Within PBEsol, ZrTiSi2 (Pmn21) is found to have a formation energy of -0.92 eV atom⁻¹.

Within LDA, PbCdTe2 (R-3m) (remark: doubtful: it includes the strain energy of another functional's geometry) is found to have a formation energy of -0.31 eV atom⁻¹.

Ru2Ir (C2/m) was studied in r2SCAN+SOC (remark: doubtful: it includes the strain energy of another functional's geometry), where its formation energy equals -0.04 eV atom⁻¹.

Ni6GeSi5 (Pm) was studied in PBE, where its formation energy equals -0.40 eV atom⁻¹.

TaNb2V2N5 (P3m1) was studied in PBEsol, where its formation energy equals -1.32 eV atom⁻¹.

NbW3Se8 (Pmm2) was studied in optB88-vdW (remark: doubtful: it includes the strain energy of another functional's geometry), where its formation energy equals -0.61 eV atom⁻¹.

CdHgBe2S4 (P3m1) was studied in PBE+D3(BJ) (remark: doubtful: it includes the strain energy of another functional's geometry), where its formation energy equals -0.64 eV atom⁻¹.

Within PBEsol, TiAl (P-3m1) (remark: doubtful: it includes the strain energy of another functional's geometry) is found to have a formation energy of -0.15 eV atom⁻¹. When TiAl (P4/mmm) is measured, the formation enthalpy is -70.2 kJ/mol.

ZnO (F-43m) was studied in LDA (remark: doubtful: it includes the strain energy of another functional's geometry), where its formation energy equals -1.69 eV atom⁻¹. When ZnO (P63mc) is measured, the formation enthalpy is -350.46 kJ/mol (single crystal, 298.15 K, calorimetry).

Ba3Sc2O6 (I4/mmm) was studied in r2SCAN+rVV10, where its formation energy equals -3.40 eV atom⁻¹.

indium monotelluride (P63/mmc) was studied in r2SCAN+D3(BJ), where its formation energy equals -0.45 eV atom⁻¹. In experiments on InTe (I4/mcm), the formation enthalpy is -71.2 kJ/mol, or -0.369 eV/atom (298.15 K, direct synthesis in a calorimetric bomb).

Within PBE+D3(BJ), HfTiS2Se2 (P-3m1) is found to have a formation energy of -1.33 eV atom⁻¹.

Within r²SCAN, Zn4Se3S (Pm-3m) is found to have a formation energy of -0.55 eV atom⁻¹.

A sheet of AlGaTeSe was studied in PET-OMAD-S (machine-learned potential), where its formation energy equals -0.44 eV atom⁻¹.

Within PBE+D3(BJ), PbTiCl3I3 (P3) is found to have a formation energy of -1.26 eV atom⁻¹.

A two-dimensional (2D) nanosheet of Ta2SeS3 was studied in PET-OMat-S (machine-learned potential), where its formation energy equals -1.00 eV atom⁻¹.

Within PBEsol, BaZrAl4Ge4 (P2/m) (remark: doubtful: it includes the strain energy of another functional's geometry) is found to have a formation energy of -0.28 eV atom⁻¹.

Within PBE, SnSi5C2 (Cm) is found to have a formation energy of 0.31 eV atom⁻¹.

double perovskite cesium silver indium bromide (Fm-3m) was studied in RPBE, where its formation energy equals -1.43 eV atom⁻¹.

Within PBEsol, In4ScAlAs2N4 (P3m1) is found to have a formation energy of -0.21 eV atom⁻¹.

A two-dimensional (2D) nanosheet of 1T-titanium diselenide (thickness 1 layer) was studied in PBE+rVV10L (remark: doubtful: it includes the strain energy of another functional's geometry), where its formation energy equals -1.06 eV atom⁻¹.

titanium dioxide-B was studied in PBEsol, where its formation energy equals -3.15 eV atom⁻¹. Experiment gives TiO2 (phase not stated) a formation enthalpy of -944.7 kJ/mol, or -3.264 eV/atom (298 K).

Co8IrAg2Cu (Pm) was studied in PBE (remark: doubtful: it includes the strain energy of another functional's geometry), where its formation energy equals 0.23 eV atom⁻¹.

Hf3O8 (Cmmm) was studied in PBEsol (remark: doubtful: it includes the strain energy of another functional's geometry), where its formation energy equals -2.46 eV atom⁻¹.

ZrTi4N5 (I4/m) was studied in PET-OMAD-S (machine-learned potential), where its formation energy equals -1.93 eV atom⁻¹.

A sheet of MnBi2S4 (R-3m) (1 layer) was studied in LDA (remark: doubtful: it includes the strain energy of another functional's geometry), where its formation energy equals -0.39 eV atom⁻¹.

ScGaInAlO6 (Cm) was studied in PBEsol, where its formation energy equals -2.57 eV atom⁻¹.

A two-dimensional (2D) nanosheet of Mo3S4Se2 (Cm) (thickness 1 layer) was studied in PBE+D3(BJ), where its formation energy equals -0.80 eV atom⁻¹.

Within MACE-MPA-0 (machine-learned potential), In3GaN4 (Cm) is found to have a formation energy of -0.07 eV atom⁻¹.

Within PBEsol, CdHgZnSe3 (P3m1) is found to have a formation energy of -0.44 eV atom⁻¹.

LaAgCu (P-6m2) was studied in PBE, where its formation energy equals -0.24 eV atom⁻¹.

lithium gallate (I41/amd) was studied in r²SCAN (remark: doubtful: it includes the strain energy of another functional's geometry), where its formation energy equals -2.19 eV atom⁻¹.